Calculated properties

HfTi$_{2}$SrO$_{6}$ [P4/mmm, #123] by GGA-PBEsol -> density 6.712 g/cm³, mean distance to the nearest neighbour 2.053 Å, lattice constant a 3.855 Å, lattice constant c 7.623 Å, mean distance from the Sr site to its 12 nearest neighbours 2.835 Å
rhombohedral KO$_{3}$I by GGA-PBE -> density 3.773 g/cm³, mean distance to the nearest neighbour 2.057 Å, lattice constant a 6.290 Å, lattice constant c 8.246 Å, mean distance from the I site to its 3 nearest neighbours 1.839 Å [lab value: KO3I (monoclinic): density 3.89 g/cm³ (298 K)]
Al$_{4}$YN$_{5}$ [R$\bar{3}$m, #166] by GGA-PBE -> density 4.587 g/cm³, mean distance to the nearest neighbour 2.105 Å, lattice constant a 3.012 Å, lattice constant c 36.90 Å, mean distance from the Al site to its 6 nearest neighbours 2.089 Å
ordered MnGa$_{0.75}$Al$_{0.25}$ [Pmmm, #47] by GGA-PBEsol -> density 7.419 g/cm³, mean distance to the nearest neighbour 2.597 Å, lattice constant a 2.682 Å, lattice constant b 5.355 Å, lattice constant c 7.106 Å, mean distance from the Mn site to its 12 nearest neighbours 2.625 Å
VNb2TaSi4 [Pmm2] by GGA-PBE -> density 7.148 g/cm³, mean distance to the nearest neighbour 2.606 Å, lattice constant a 3.221 Å, lattice constant b 7.945 Å, lattice constant c 4.812 Å, mean distance from the V site to its 10 nearest neighbours 2.704 Å
ordered KCl$_{0.5}$Br$_{0.5}$ [R$\bar{3}$m, #166] by r²SCAN -> density 2.398 g/cm³, mean distance to the nearest neighbour 3.199 Å
4H-SiC by LDA -> density 3.286 g/cm³, mean distance to the nearest neighbour 1.872 Å, lattice constant a 3.058 Å, lattice constant c 10.01 Å, shortest distance from Si to another atom 1.871 Å [lab value: density 3.2 g/cm³ (4-layer polytype, ceramic, sintered, mixed 4H/6H, powder with 1.69 wt% O), a = 3.073, c = 10.05 Å (4H)]
VBiTe$_{4}$ [C2/m, #12] by GGA-PBEsol -> density 7.571 g/cm³, mean distance to the nearest neighbour 2.896 Å, lattice constant a 6.730 Å, lattice constant b 3.855 Å, lattice constant c 13.23 Å, β of the conventional cell 100.0 °
AgCs$_{2}$SbCl$_{6}$ double perovskite by r²SCAN -> density 3.845 g/cm³, mean distance to the nearest neighbour 2.881 Å, lattice constant a 10.70 Å, mean distance from the Cl site to its 2 nearest neighbours 2.674 Å [lab value: a = 10.701 Å (powder X-ray diffraction)]
SnHfPb$_{2}$O$_{6}$ [P4/mmm, #123] by r²SCAN -> density 9.730 g/cm³, mean distance to the nearest neighbour 2.211 Å, lattice constant a 4.110 Å, lattice constant c 8.158 Å, mean distance from the Hf site to its 6 nearest neighbours 2.055 Å
hexagonal BiK$_{3}$ [P6$_{3}$/mmc, #194] by r²SCAN -> density 2.995 g/cm³, mean distance to the nearest neighbour 3.603 Å, lattice constant a 6.174 Å, lattice constant c 10.96 Å, mean distance from the Bi site to its 11 nearest neighbours 3.822 Å [lab value: density 2.98 g/cm³, a = 6.18, c = 10.93 Å (Na3As type)]
TiMoCSn [Pmm2, #25] by GGA-PBEsol -> density 6.600 g/cm³, mean distance to the nearest neighbour 2.197 Å, lattice constant a 3.009 Å, lattice constant b 3.089 Å, lattice constant c 7.431 Å, mean distance from the Ti site to its 4 nearest neighbours 2.743 Å
TiZrBa$_{2}$O$_{6}$ [Fm$\bar{3}$m, #225], -1.6% biaxial strain in the (110) plane by GGA-PBEsol -> density 6.399 g/cm³, mean distance to the nearest neighbour 2.146 Å, shortest distance from O to its first shell of neighbours 1.942 Å, longest distance from O to its first shell of neighbours 2.089 Å, strain normal to the (110) plane 1.084 %
Zn$_{2}$BeS$_{2}$Se [Imm2, #44] by GGA-PBEsol -> density 4.262 g/cm³, mean distance to the nearest neighbour 2.193 Å, lattice constant a 3.733 Å, lattice constant b 11.12 Å, lattice constant c 5.309 Å, mean distance from the Be site to its 4 nearest neighbours 2.170 Å
Hf$_{3}$W$_{4}$Si$_{5}$ [Cm, #8] by GGA-PBE -> density 11.65 g/cm³, mean distance to the nearest neighbour 2.540 Å, lattice constant a 10.63 Å, lattice constant b 4.438 Å, lattice constant c 8.528 Å, β of the conventional cell 90.92 °
A15 V3Si [Pm-3n], -1% biaxial strain in the (001) plane by GGA-PBE -> density 5.821 g/cm³, mean distance to the nearest neighbour 2.387 Å, shortest distance from V to its first shell of neighbours 2.276 Å, longest distance from V to its first shell of neighbours 2.916 Å, strain normal to the (001) plane 1.281 % [lab value: unstrained V3Si (Pm-3n): density 5.67 g/cm³ (X-ray)]